Computed values

crystal  symmetry  case  theory  remark  result  observed
TaNbO5  P2/m, No. 10  under +1.5% shear between [001] and [010]  GGA-PBEsol  -  hole effective mass m_h* harmonically averaged over directions 1.736 m0; ΔE vs. the undeformed cell -0.489 meV/atom; shearing stress (τ) 0.497 GPa  -
FeAl  Pm-3m  -  GGA-PBE  -  mean atomic volume 11.9 Å3/atom  volume 12.32 Å³/atom (diffraction)
Cd4Hg2S3Se3  P3m1, No. 156  -  PBEsol0  -  theoretical bandgap 1.46 eV  -
cadmium metastannate (CdSnO3)  R32, No. 155  (11-20)-plane biaxial strain: +3%, cell clamped out of plane  GGA-PBE  -  ΔE vs. the undeformed cell 19.46 meV/atom; average in-plane stress (σ_xx + σ_yy)/2 (tensile > 0) 7.480 GPa  -
Sn2PbSi  Pmm2, No. 25  keeping the Sn2GeSi lattice  GGA-PBEsol  doubtful  electronic DOS in a window of about ±0.2 eV centered on the Fermi energy 0.069 states/eV per atom  -
GaAlO3  R32, No. 155  R32 configuration, 12% heteroatomic pairs  GGA-PBEsol  -  E_f -2.54 eV atom⁻¹  -
GaInPSb  R3m, No. 160  -1.6% axial strain in the [0001] direction  rev-vdW-DF2  -  mean atomic volume 27.9 Å3/atom  -
CrSbO4  Cmcm  -  SCAN  not the ground state  net magnetic moment μ 0.50 μB/atom  -
KPt2S3  R-3m, No. 166  -  GGA-PBEsol  -  E_f -0.71 eV atom⁻¹  -
ordered ReS1.5Se0.5  P3m1, No. 156  -  optB88-vdW  without LO-TO splitting  highest phonon wavenumber at q = 0 (without LO–TO splitting) 366 cm^-1  -
ordered Hf0.25Zr0.75O2  I-42m, No. 121  external pressure of 12 GPa  GGA-PBEsol  -  mean atomic volume 10.5 Å3/atom  -
LaAgTi2O6  P4/mmm, No. 123  (001) plane strained biaxially by +2.4%  PBEsol+U  -  mean atomic volume 12.2 Å3/atom  -
CeLaSb2Te2  P4mm, No. 99  -  GGA-PBEsol  doubtful  electronic DOS in a window of about ±0.2 eV centered on the Fermi energy 1.036 states/eV per atom; spin polarization near E_F 71.73 %  -
14H-silicon carbide  -  -  GGA-PBEsol  -  theoretical min. direct gap 2.810 eV  SiC (3C, F-43m): smallest direct gap 6.0 eV (298 K)
Mg2HgS2Se  Cm, No. 8  -  GGA-PBE  -  E_f -0.94 eV atom⁻¹  -
SrSnO2  P2_1/m, No. 11  under +1.5% shear between [001] and [010]  GGA-PBEsol  -  average nearest-neighbor distance ⟨d_NN⟩ 2.148 Å; shortest Sn–neighbor distance in the first coordination shell 2.039 Å; d_max from Sn to its first coordination shell 2.268 Å  -
ordered RuCl1.5Br1.5  Pm, No. 6  (001) plane strained biaxially by -0.5%  PBE+D3(BJ)  -  d_max from Ru to its first coordination shell 2.496 Å; strain component in the direction normal to (001) 0.323 %  -
GaAl3As4  Pm  -  GW (G0W0@PBE)  -  theoretical bandgap 1.80 eV  Ga0.25Al0.75As (alloy, F-43m): band gap 2.0 eV (300 K, indirect, Schottky barrier photoresponse)
Bi4PO4I  C2/m, No. 12  -  GGA-PBE  -  mean atomic volume 20.6 Å3/atom  -
Ag3Cu2NiSn2  Pmm2, No. 25  (010) plane strained biaxially by -1%  GGA-PBEsol  -  mean atomic volume 15.7 Å3/atom  -
FeZnPBr  Pm, No. 6  (100) plane strained biaxially by -0.8%  GGA-PBE  -  theoretical bandgap 0.00 eV  -
InAlO3  R3c, No. 161  (0001) plane strained biaxially by +2.25%  rSCAN  -  theoretical min. direct gap 2.831 eV  -
Sn3As4  P-43m, No. 215  -  LDA  -  bulk modulus B 45 GPa  -
SnZnO2  P4mm  at 0.5 GPa  r2SCAN+D3(BJ)  -  mean atomic volume 16.3 Å3/atom  -